{"compound": "CuCo₃", "system": "film with its surfaces parallel to the (11-20) planes, about 7 Å thick ({110} on the underlying cubic axes), with Ag for the outermost Cu", "method": "AM05", "magnetic moment [μB per atom]": 1.23}
{"compound": "Fe3Co2Ni7", "space_group": "C2", "system": "(001) surface, 18.1 Å film", "method": "BEEF-vdW", "magnetic moment [μB per atom]": 1.31}
{"compound": "VCaO₃", "system": "film with its surfaces parallel to the (100) planes, about 8 Å thick", "method": "HSE12s", "magnetic moment [μB per atom]": 0.20}
{"compound": "Fe₂O₃", "system": "film with its surfaces parallel to the (100) planes, about 10 Å thick, with V for the outermost Fe", "method": "r²SCAN", "magnetic moment [μB per atom]": 1.33}
{"compound": "(10-10)-oriented Mo₂FeRbO₈ surface", "space_group": "#147", "system": "4.9 Å film", "method": "HSE", "remark": "not the ground state", "magnetic moment [μB per atom]": 0.25}
{"compound": "NiCoFe₃", "system": "film with its surfaces parallel to the (11-20) planes, about 7 Å thick", "method": "HSE", "remark": "not the ground state", "magnetic moment [μB per atom]": 2.36}
{"compound": "TiErGe", "space_group": "#129", "experimental value": "saturation moment per atom = 2.767 μB (polycrystal, in a saturating field, 2 K, magnetisation isotherm up to 7 T)", "method": "WC", "magnetic moment [μB per atom]": 0.92}
{"compound": "NiAgO₂", "system": "film with its surfaces parallel to the (100) planes, about 10 Å thick (on the ordered crystal's own axes), with Se for the outermost O", "method": "HSE", "remark": "doubtful: the k-mesh, or the interpolation on it, may be too coarse", "magnetic moment [μB per atom]": 0.33}